[PBEsol] L12 HfRh3: lattice parameter a = 3.894 Å, calculated density = 13.70 g/cm^3, avg. NN distance rNN = 2.754 Å; vs experimental value: a = 3.912 Å (experimental value quoted from earlier work)
[PBEsol] A15 Nb3Sn, (001) in-plane biaxial strain of +1.5%: density of electronic states g(E) within roughly 0.2 eV on either side of the Fermi level = 1.281 states/eV per atom, half-trace of the in-plane stress tensor (compression negative) = 3.489 GPa
[HSE06@PBE] zinc-blende GaAs (F-43m), +2.25% shear strain between [110] and [001]: theoretical direct band gap = 1.020 eV; vs experimental value: unstrained GaAs (F-43m): band gap 1.42 eV (300 K, bulk)
[PBEsol] Al2PSb (P-4m2), -2% uniaxial deformation along [100]: polycrystalline shear modulus in the Voigt-Reuss-Hill approximation = 35.95 GPa, E_VRH = 92.15 GPa, elastic strain energy = 3.108 meV/atom, uniaxial tensile stress (negative in compression) = -2.062 GPa, ν_VRH = 0.281